Calculated properties

orthorhombic In3LaPd2RhY2 (Amm2, no. 38) | MACE-MPA-0 (machine-learned potential) | ΔE_f: -0.81 eV per atom
orthorhombic C2CoPu (Amm2, no. 38), +1.5% biaxial strain in the (001) plane | GGA-PBEsol | lowest optical phonon frequency at Γ (imaginary shown as negative): 165.2 cm-1
rhombohedral CdCN2 (cadmium cyanamide) (R-3m, no. 166) | r²SCAN | c33: 269.5 GPa | c44: 10.32 GPa | ν_H: 0.390 | v_L (polycrystal): 5.234 km s⁻¹ | v_t (polycrystal): 2.219 km s⁻¹ | Debye characteristic temperature from elastic data: 315.2 K
BaSeF6 (C2), on the lattice of BaSF6 | HSE | strong-absorption onset (α = 10 μm⁻¹): 6.211 eV | R(589 nm): 6.228 % | 589 nm refractive index: 1.665 | 589 nm extinction coefficient: 0.000 | 193 nm refractive index: 2.617 | 193 nm extinction coefficient: 0.794
rhombohedral Hg3Te7Zn4 (R3m, no. 160), R3m order with 29% unlike pairs | LDA (remark: doubtful: it includes the strain energy of another functional's geometry) | ΔE_f: -0.16 eV per atom
monoclinic C2N4O4Se3 (C2/c, no. 15) | HSE06+D3 | calculated VBM–CBM gap: 2.05 eV
trigonal Ba2PbS3 (P-3m1, no. 164) | WC | K_0: 51 GPa
orthorhombic Co3Fe2Mn3 (Pmm2, no. 25) | SOGGA (remark: doubtful) | net spin moment: 0.00 μB per atom
tetragonal Bi4Hf5 (I4/m, no. 87), -1.6% biaxial strain in the (001) plane | r²SCAN | density of states within about 0.2 eV of the Fermi energy: 1.083 states/eV per atom | total energy per atom referenced to zero strain: 3.228 meV per atom | average in-plane stress (σ_xx + σ_yy)/2 (tensile > 0): -0.294 GPa
1T-silicon ditelluride (P-3m1, no. 164), -1.2% uniaxial strain along [1-100] | LDA | atomic volume: 26.0 Å³/atom
V2PtNi3 (P4/mmm), on the lattice of V2FeNi3 | GGA-PBEsol | calculated VBM–CBM gap: 0.00 eV
monoclinic AtI7Sn4 (Cm, no. 8) | SCAN+rVV10 | calculated direct band gap: 1.831 eV
tetragonal CaGaPt2Zn (P4/nmm, no. 129) | r²SCAN | atomic volume: 18.4 Å³/atom
tetragonal AlCoSc2 (P4/mmm, no. 123), on the lattice of Sc2CoIn | GGA-PBEsol | density of states within about 0.2 eV of the Fermi energy: 0.541 states/eV per atom | avg. Fermi velocity v_F: 3.971 10⁵ m/s | spin polarisation in the vicinity of the Fermi level: 15.02 % | maximum local spin moment: 0.742 Bohr magnetons | magnetocrystalline anisotropy per atom (positive favours an easy axis over an easy plane): -0.003 meV per atom | K_MCA (> 0 for an easy axis): -0.030 MJ/m³
monoclinic Ag4Sn (C2/m, no. 12) | GGA-PBEsol | atomic volume: 17.8 Å³/atom
tetragonal CdPb6S7 (I4/mmm, no. 139) | WC | calculated VBM–CBM gap: 0.64 eV
monoclinic CuNi2Se6 (C2/m, no. 12), -2% uniaxial strain along [010] | PBEsol+DMFT | maximum PM-phase persistent d-shell moment: 0.058 Bohr magnetons | largest instantaneous d-shell moment m_inst: 1.075 Bohr magnetons | mass enhancement m*/m: 1.076
monoclinic CClLaN2 (P21/m, no. 11), -2.4% biaxial strain in the (001) plane | GGA-PBEsol (remark: without LO-TO splitting) | highest optical phonon frequency at Γ: 2101 cm-1
rhombohedral S2Sb2Se (R-3m, no. 166) | HSE06+D3 | calculated VBM–CBM gap: 1.02 eV [measured: S2Sb2Se (alloy, Pnma): band gap = 1.42 eV (film, optical transmission)]
orthorhombic Al2As3In (Imm2, no. 44), +2% uniaxial strain along [001], other dimensions held | GGA-PBEsol (remark: without LO-TO splitting) | highest optical phonon frequency at Γ: 342 cm-1
tetragonal CaCoGe (P4/nmm, no. 129), at 6 GPa | HISS | calculated VBM–CBM gap: 0.00 eV
monoclinic NaSb (P21/c, no. 14) | revTPSS | calculated VBM–CBM gap: 0.51 eV [measured: band gap = 0.82 eV]
trigonal S4Te4Ti3V (P3m1, no. 156) | HSE | calculated VBM–CBM gap: 0.00 eV
tetragonal AsLaPt5 (P4/mmm, no. 123) | GGA-PBEsol | K_0: 181 GPa
tetragonal SbOBr (antimony oxybromide) (P4/nmm, no. 129) | HSE06+D3 | unit-cell edge length a: 3.775 Å | length of lattice vector c: 8.523 Å | volumetric mass density: 5.950 g/cm^3 | average nearest-neighbor distance ⟨d_NN⟩: 2.525 Å | d_min(Br–first shell): 3.092 Å | longest Br bond length in the first coordination shell: 3.350 Å
tetragonal BaHfO6Pb2 (P4mm, no. 99) | HSE | unit-cell edge length a: 4.185 Å | length of lattice vector c: 8.475 Å | volumetric mass density: 9.245 g/cm^3 | average nearest-neighbor distance ⟨d_NN⟩: 2.203 Å
tetragonal AsMnMo (P4/nmm, no. 129), -3% uniaxial strain along [100] | r²SCAN | net spin moment: 0.00 μB per atom
triclinic In2PbS5 (P1, no. 1), on the lattice of In2SnS5 | TM | reciprocal of the direction-averaged inverse hole effective mass: 0.747 m_0
triclinic C18H10F2N2O4 (P-1, no. 2), at 1 GPa | r²SCAN+D3(BJ) (remark: without LO-TO splitting) | highest optical phonon frequency at Γ: 3261 cm-1
tetragonal AgSe2Tm (P-421m, no. 113) | MACE-MPA-0 (machine-learned potential) (remark: without LO-TO splitting) | highest optical phonon frequency at Γ: 184 cm-1
triclinic C14H12CoN2O10 (P-1, no. 2), at 4 GPa | HSE | calculated VBM–CBM gap: 2.48 eV
tetragonal Ba5OP2Se (P4/mmm, no. 123) | WC (remark: doubtful: it includes the strain energy of another functional's geometry) | ΔE_f: -1.51 eV per atom